DFT results

Ba2TiSnO6 (Fm-3m, cubic), neutral O vacancy defect (Vac_O), 30-atom simulation cell by PBEsol -> average displacement of first-nearest-neighbor atoms away from the defect site 0.011 angstrom, maximum atomic displacement in the host lattice 0.247 angstrom
CuPt-ordered In0.5Ga0.5Sb (R3m, rhombohedral), (11-20) surface, 4.4 Å slab by PBE+D3(BJ) (remark: doubtful: it includes the strain energy of another functional's geometry) -> γ_surf 0.49 J/m²
ordered Ga0.25Al0.75As0.75Sb0.25 (Cm, monoclinic), (010) surface, 8.1 Å slab by PBE0@PBE -> computed band gap E_g 2.20 eV
Cd2ZnS3 (P3m1, trigonal), Hg-on-Cd substitution (Hg_Cd) (site 1 of 2), 1 in every 8 substituted by PBE -> substitution energy 1.04 eV
molybdenum disulphide, neutral S vacancy defect (Vac_S) in a sheet, biaxial strain ε_∥ = +1.5%, cell size 36 atoms by LDA -> height difference Δz between the highest and lowest atoms 3.121 angstrom, average displacement of first-nearest-neighbor atoms away from the defect site -0.010 angstrom, maximum atomic displacement in the host lattice 0.068 angstrom
rutile hafnia, N-on-O substitution (N_O), 1 in every 16 substituted by PBEsol -> total spin magnetic moment of the cell 1 μB, highest spin moment of any atom 0.537 μB
ordered In0.5Ga0.5N (P3m1, trigonal), (11-20) surface, 5.0 Å slab by HSE06@PBE -> computed direct band gap 1.625 eV [observed: In0.5Ga0.5N (alloy, wurtzite, P63mc): band gap 1.75 eV (film, 295 K, optical absorption)]
2H-aluminum phosphide, (10-10) surface, 13.5 Å slab by PBE -> computed band gap E_g 1.76 eV [observed: bulk AlP (phase not stated): band gap 2.45 eV (approximate)]